formula; symmetry; system; method; result; measured
beta-Li3N; -; -; LDA; "a 3.458 Å; unit-cell edge length c 6.160 Å; density 1.813 g/cc; mean nearest-neighbor separation 2.007 Å; shortest Li–neighbor distance in the first coordination shell 1.996 Å; longest Li–X distance (X = first-shell neighbor) 2.261 Å"; "a = 3.562, c = 6.336 Å (293 K, powder X-ray diffraction); Li3N (hexagonal, P6/mmm): density = 1.27 g/cm³ (298 K)"
Pt8GeSi7; Cm, no. 8; biaxially strained by -0.5% in the (010) plane; PBE; "a 12.01 Å; lattice parameter b 7.333 Å; unit-cell edge length c 5.647 Å; density 12.22 g/cc; mean nearest-neighbor separation 2.444 Å; shortest Ge–neighbor distance in the first coordination shell 2.523 Å"; -
GaAlSb2; R3m, no. 160; biaxially strained by +1% in the (0001) plane; PBEsol; "a 4.387 Å; unit-cell edge length c 21.16 Å; density 4.806 g/cc; mean nearest-neighbor separation 2.663 Å; shortest Ga–neighbor distance in the first coordination shell 2.654 Å; longest Ga–X distance (X = first-shell neighbor) 2.674 Å"; -
Na2CoRuO4; C2/m, no. 12; -; PBE; "a 10.95 Å; lattice parameter b 3.027 Å; unit-cell edge length c 5.298 Å; density 5.173 g/cc; mean nearest-neighbor separation 2.132 Å; angle between the a and c axes of the conventional cell 99.34 degrees"; -